Task: estimate the DFT (r2SCAN) result for CdAl8B14 (P-6m2).
Answer: computed band gap 0.00 eV

Task: estimate the DFT (r2SCAN) result for Re2Si3 (I4/mmm).
Answer: density 11.71 g/cm³, energy above competing phases 73 meV/atom, cohesive energy 6.14 eV/atom and states at Fermi level 0.16 per eV per atom

Task: estimate the DFT (r2SCAN) result for CsMg4B3N6 (Immm).
Answer: shear modulus 26 GPa and Young's modulus 70 GPa

Task: estimate the r2SCAN+rVV10 result for cubic Be3N2.
Answer: magnetic moment 0.00 μB per atom

Task: estimate the DFT (r2SCAN) result for Fe2HfAl (Fm-3m).
Answer: magnetic moment 0.00 μB per atom

Q: What does DFT (r2SCAN) give for Li2Mg3Hg3SiS9 (Cm)?
A: The density is 4.09 g/cm³, the energy above competing phases is 53 meV/atom and the cohesive energy is 3.27 eV/atom.

Task: estimate the DFT (r2SCAN) result for the (013) Y2WO6 surface (P2/c).
Answer: ionization energy 6.60 eV

Task: estimate the DFT (r2SCAN) result for CuBe3AlO5 (P3m1).
Answer: volume 8.0 Å³ per atom

Q: What does DFT (r2SCAN) give for ReTc3O (P-3m1)?
A: The energy above competing phases is 15 meV/atom, the cohesive energy is 6.32 eV/atom and the states at Fermi level is 0.59 per eV per atom.

Q: What does the study of a defect (r2SCAN+rVV10, against HSE06's band edges) give for interstitial H in Ti2Pt2PbSn (P-4m2)?
A: The defect's formation energy in mid-gap, under the growth that favours it is 1.57 eV.

Task: estimate the HSE06+D3 result for MgAl2S4 (P-3m1).
Answer: volume 19.7 Å³ per atom
As measured, MgAl2S4 (Pnma) has a volume of 19.10 Å³/atom (diffraction).

Q: What does DFT (r2SCAN) give for RbPd3GeSi (Ima2)?
A: The formation energy is -0.48 eV per atom.

Task: estimate the DFT-PBEsol result for HfTaMoBi (I4/mmm).
Answer: formation energy -0.14 eV per atom

Q: What does r2SCAN+rVV10 give for CdZnGa3As3Se2 (C2)?
A: The density is 5.43 g/cm³ and the cohesive energy is 3.22 eV/atom.

Q: What does r2SCAN+rVV10 give for RbAlTiO4 (P21/m)?
A: The depth of the self-trapped electron's level is 1.55 eV, the electron self-trapping energy is 0.67 eV and the depth of the level of an electron self-trapped on Ti is 1.55 eV.

Q: What does DFT (r2SCAN) give for CsAsSe2 (C2/c)?
A: The magnetic moment is 0.00 μB per atom.

Q: What does r2SCAN+rVV10 give for SnTaS2 (R-3m)?
A: The density is 7.21 g/cm³, the energy above competing phases is 62 meV/atom, the cohesive energy is 5.40 eV/atom and the states at Fermi level is 0.41 per eV per atom.
In the lab, SnTaS2 (P63/mmc) shows a density of 7.31 g/cm³ (density from cell, neutron powder diffraction).

Task: estimate the DFT (r2SCAN) result for the (110) BaPbS2 surface (P2_1/c).
Answer: surface energy 0.36 J/m²

Q: What does DFT (r2SCAN) give for a neutral O vacancy in Li2Sc2W3TeO16 (P2) (O-rich)?
A: The formation energy is 1.58 eV.

Q: What does r2SCAN+rVV10 give for Ba2PdSi3 (Pmm2)?
A: The bulk modulus is 64 GPa.

Task: estimate the r2SCAN+rVV10 result for LaInSe (P4/nmm).
Answer: computed band gap 0.00 eV

Task: estimate the DFT (r2SCAN) result for Ba2GeSi7O18 (P1).
Answer: formation energy -2.94 eV per atom

Q: What does hybrid DFT (HSE06) give for Ca2SiS4 (Pnma)?
A: The magnetic moment is 0.00 μB per atom.

Q: What does r2SCANh give for Rb2HgH4 (Pnma)?
A: The magnetic moment is 0.00 μB per atom.

Task: estimate the DFT (r2SCAN) result for Sc4InN3 (P6_3/mmc).
Answer: magnetic moment 0.00 μB per atom

Task: estimate the DFT-PBEsol result for the (311) Ti3VIr2O surface (Fd-3m).
Answer: surface energy 2.56 J/m²

Task: estimate the r2SCAN+U result for a V_Ni[0] center in Ni12FeO13 (R-3) (Ni-rich limit).
Answer: formation energy 0.70 eV

Task: estimate the DFT (r2SCAN) result for CsRhCuAs2 (I-4m2).
Answer: formation energy -0.43 eV per atom

Task: estimate the hybrid DFT (HSE06) result for SrBi2O4 (I4/mmm).
Answer: computed band gap 1.63 eV

Task: estimate the r2SCAN+D4 result for the (010) surface of AcTe3 (Cmcm).
Answer: work function 5.32 eV

Task: estimate the DFT (r2SCAN) result for ScPt4In (Amm2).
Answer: bulk modulus 192 GPa

Q: What does DFT (r2SCAN) give for ordered Ge0.125Si0.875C (P3m1)?
A: The shear modulus is 196 GPa and the Young's modulus is 454 GPa.